Calculated properties

1. B3 P2 Sb1 (space group No. 44): DFT (PBEsol) formation energy per atom -0.10 eV atom⁻¹
2. NaTaN2 (space group R-3m), -0.8% biaxial strain in the (11-20) plane: rev-vdW-DF2 (remark: doubtful) electron effective mass 0.62 m_0
3. Ge1 Mg2 O4 (space group No. 227): DFT (PBEsol) average volume per atom 10.1 Å³ per atom [measured: volume 10.01 Å³/atom (diffraction)]
4. cubic SrF2 (space group Fm-3m), +0.75% biaxial strain in the (110) plane: DFT (PBEsol) calculated bandgap energy 6.79 eV
5. Ge1 Hf2 (space group No. 140): rSCAN electronic density of states near the Fermi level (within about 0.2 eV) 0.332 states/eV per atom
6. K1 Li1 Te1 (space group No. 129): DFT (LDA) (remark: doubtful: it includes the strain energy of another functional's geometry) formation energy per atom -1.12 eV atom⁻¹
7. delta-TiN, -1% [111] uniaxial strain: RPBE electronic density of states near the Fermi level (within about 0.2 eV) 0.442 states/eV per atom, mean Fermi velocity ⟨vF⟩ 6.760 10⁵ m/s, orientationally averaged unscreened plasma frequency 7.527 eV, basal-plane Drude plasma energy ħω_p 7.498 eV, ħω_p,c 7.583 eV, mean ρ0 × λ over crystal directions 6.115 10⁻¹⁶ Ω m² [measured: unstrained TiN (Fm-3m): plasma energy 7 eV]
8. MgZnO2 (space group I41/amd): DFT (PBEsol) calculated lowest direct bandgap 3.085 eV [measured: MgZnO2 (alloy, P63mc): band gap 4.5 eV (film)]